r2SCAN+rVV10 predicts that ZrAuCu (P-6m2, #187) has a cell volume per atom of 17 Å³ per atom.

PET-OMat-S (machine-learned potential) gives KTlS (P3m1) a cell volume per atom of 34 Å³ per atom.

PBEsol gives silicon dioxide (Pna2_1, #33) a cell volume per atom of 15 Å³ per atom. In the lab, SiO2 (P3121) shows a volume of 12.58 Å³/atom (diffraction).

r2SCAN gives InGaAl4N6 (Cm, #8) a cell volume per atom of 11 Å³ per atom.

AM05 predicts that BaScZn2Ge2 (P-3m1, #164) has a cell volume per atom of 21 Å³ per atom.

SCAN+rVV10 predicts that Be3CdTe4 (P-43m) has a cell volume per atom of 25 Å³ per atom.

LDA predicts that NiCuSb2 (P-3m1) has a cell volume per atom of 17 Å³ per atom. Experimentally, it has a volume of 18.26 Å³/atom (diffraction).

HSE06+D3(BJ) gives ordered InI0.5Cl0.5Br2 (P1, #1) a cell volume per atom of 31 Å³ per atom.